[vdW-DF3-opt1] Ti₂Ru₃PtAl₂ (I-4m2): volume = 13.9 Å³/atom
[GFN1-xTB (tight binding)] ordered GaP₀.₇₅Sb₀.₂₅ (I-42m): volume = 23.8 Å³/atom
[r2SCAN] Yb₆LuScO₂ (Fm-3m) (remark: doubtful): volume = 23.3 Å³/atom
[rMS-RPBEl] CaCu4In (F-43m): volume = 15.7 Å³/atom
[optB88-vdW] BaSr₂CaS₄ (P2/m): volume = 28.0 Å³/atom
[HSE06] CaSiAs₂ (I-42d): volume = 24.2 Å³/atom
[r2SCAN] CsKHgO₂ (I4mm): volume = 25.5 Å³/atom
[LDA] MoCrN (P4/nmm): volume = 10.2 Å³/atom
[r2SCAN] BePb₄SSe₄ (R3m): volume = 32.3 Å³/atom
[revTPSS] LiNaGa₂S₄ (I-4): volume = 21.8 Å³/atom
[PBEsol] AgSbSn (Amm2): volume = 23.6 Å³/atom
[PET-MAD-S 1.6 (machine-learned potential)] BaPdCuSi (R3m): volume = 22.2 Å³/atom
[MACE-MPA-0 (machine-learned potential)] Ga₂NAs (Pmc2₁): volume = 17.2 Å³/atom
[r2SCAN+D3(BJ)] P2Sb2S3 (R-3m): volume = 20.9 Å³/atom
[r2SCAN+rVV10] CuBiTe (Pmn21): volume = 25.0 Å³/atom
[r2SCAN+rVV10] Al₄P₂AsSb (I-42m): volume = 23.0 Å³/atom
[HSE06] CsKBaMnBr₆ (P3m1): volume = 42.3 Å³/atom
[r2SCAN+rVV10] LiO₂Cl (Cmcm), at 3 GPa: volume = 12.1 Å³/atom; vs measured: LiO2Cl (P42/ncm) at ambient pressure: volume = 14.35 Å³/atom (293 K, diffraction)
[HSE06] ScRhNiCd (F-43m): volume = 15.7 Å³/atom
[PBEsol] In₄BAs₃Sb₂ (R3m): volume = 27.7 Å³/atom
[GFN1-xTB (tight binding)] β-gallium oxide, +1% biaxial strain in the (001) plane: volume = 11.3 Å³/atom; vs measured: unstrained Ga2O3 (C2/m): volume = 10.44 Å³/atom (273 K, diffraction)
[rigid-ion Morse (force field)] ordered Mg₀.₇₅Zn₀.₂₅O (P3m1), +0.75% biaxial strain in the (0001) plane: volume = 12.1 Å³/atom
[LDA] Li₂CdGeSe₂Te₂ (C2): volume = 26.2 Å³/atom
[PBEsol] TiNbCuAl₃ (R3m): volume = 14.9 Å³/atom
[optB88-vdW] HfPt₆Si₄ (P-6m2): volume = 15.7 Å³/atom
[PBEsol] Ca₂ZrO₄ (Pbam): volume = 13.0 Å³/atom
[PBEsol] Mg₅ZnO₆ (P-4m2), at 3 GPa: volume = 14.1 Å³/atom
[HSE06] MgLa₂SiO₆ (I4/m): volume = 11.0 Å³/atom
[B1WC] inverse perovskite Sr₃SnO: volume = 26.4 Å³/atom
[PBEsol] PtPb₂ (Fm-3m): volume = 25.0 Å³/atom
[LDA] zinc-blende MgSe (F-43m): volume = 25.3 Å³/atom
[r2SCAN] strontium aluminum niobate (Fm-3m), +4.5% uniaxial strain along [111]: volume = 12.1 Å³/atom